B20 PtAl was studied in r2SCAN meta-GGA, where its lattice constant a equals 4.877 Å, its crystallographic density D_x equals 12.71 g cm⁻³ and its nearest-neighbor distance averaged over all atoms equals 2.603 Å. Experimentally, it has a = 4.863 Å (FeSi type, powder XRD with LaB6 standard) and a density of 12.8 g/cm³ (X-ray).
Within DFT (PBE), NaNbS2 (#194) (-1.2% biaxial strain in the (10-10) plane) is found to have a calculated direct band gap of 1.403 eV.
Hg2PI (#156) was studied in PBE+D3(BJ), where its E_form equals -0.09 eV per atom.
Within revTPSS, TiSn3Se8 (#10) (+2.25% biaxial strain in the (100) plane) is found to have a D(E) averaged from about 0.4 eV below to about 0.4 eV above E_F of 0.328 states/eV per atom.
Within DFT (PBE), RuCo2NiSi8 (#160) (+1.5% biaxial strain in the (0001) plane) (remark: doubtful) is found to have a strain energy per atom of 5.335 meV/atom.
Within r2SCAN meta-GGA, CsTlCl3 (Fm-3m) (-1% uniaxial strain along [111]) (remark: doubtful) is found to have an electron band mass of 0.31 m_e.
Within PET-OMAD-S (machine-learned potential), ordered MgGe0.5Si0.5N2 (#82) (at 10 GPa) is found to have an average volume per atom of 10.6 A^3/atom.
ordered AlP0.5As0.25Sb0.25 (#8) (-3% uniaxial strain along [010]) was studied in DFT (PBE), where its average volume per atom equals 23.3 A^3/atom.
GeBi3SbSe7 (#156) was studied in optB88-vdW (remark: doubtful: the gap is so narrow that the bands may be inverted), where its electron band mass equals 0.13 m_e.
Within r2SCAN meta-GGA, LaPd2 (#191) (+2% biaxial strain in the (0001) plane, other dimensions held) is found to have a D(E) averaged from about 0.2 eV below to about 0.2 eV above E_F of 0.515 states/eV per atom and an average Fermi velocity of 4.792 10⁵ m/s.
Sn2GePb (#6) was studied in DFT (PBE), where its E_form equals 0.13 eV per atom.
Within DFT (PBE), HfZrO4 (P-4m2) (-1% uniaxial strain along [100]) is found to have an electron band mass of 0.87 m_e.
ZrTaWSi6 (#3) was studied in r2SCAN+rVV10, where its D(E) averaged from about 0.2 eV below to about 0.2 eV above E_F equals 0.287 states/eV per atom.
Within r2SCAN meta-GGA, B2NAs (#187) is found to have a calculated electronic band gap of 0.54 eV.
SnPb4CGe4 (#160) was studied in DFT (PBEsol), where its D(E) averaged from about 0.2 eV below to about 0.2 eV above E_F equals 0.210 states/eV per atom.
Within MACE-MPA-0 (machine-learned potential), In2GaB2Sb5 (#44) is found to have a Hill shear modulus of 20.12 GPa, an aggregate Young's modulus Y (VRH) of 53.68 GPa, a Poisson's ratio ν_H in the Hill approximation of 0.334, an empirical Vickers hardness estimate of 3.037 GPa, a longitudinal wave velocity of the polycrystalline aggregate of 3.752 km s⁻¹ and a shear sound speed (polycrystalline) of 1.872 km s⁻¹.